DFT results

Crystal & Space group & Case & Method & Bulk modulus B0 [GPa] & experiment \\
\hline
Ir3Au5 & P4/mmm & - & SevenNet-l3i5 (machine-learned potential) & 212 & - \\
Cs2SeI6 & Fm-3m & - & PET-MAD-S 1.6 (machine-learned potential) & 10 & - \\
B4NP2As & Pm & - & GGA-PBEsol & 184 & - \\
TaMoCo3Ni3 & Amm2 & - & PET-OMat-S (machine-learned potential) & 228 & - \\
Sc4RuPd2Zn & R-3m & - & r²SCAN & 115 & - \\
Mo3GaC2 & P6_3/mmc & constrained to the Cr3GaC2 lattice & PET-OMat-S (machine-learned potential) & 523 & - \\
C15 Laves phase TaV2 & - & - & GGA-PBEsol & 213 & bulk modulus = 194 GPa (resonant ultrasound spectroscopy) \\
In2GaAlP4 & P3m1 & - & GFN1-xTB (tight binding) & 70 & - \\
Ti2Mn3Au & P63/mmc & - & r²SCAN & 209 & - \\
C16H22Se8 & P-1 & - & rVV10 & 10 & - \\
MoW6 & C2/m & - & MACE-MPA-0 (machine-learned potential) & 359 & - \\
Ti2Al3Ir3 & R-3m & - & PET-OMat-S (machine-learned potential) & 169 & - \\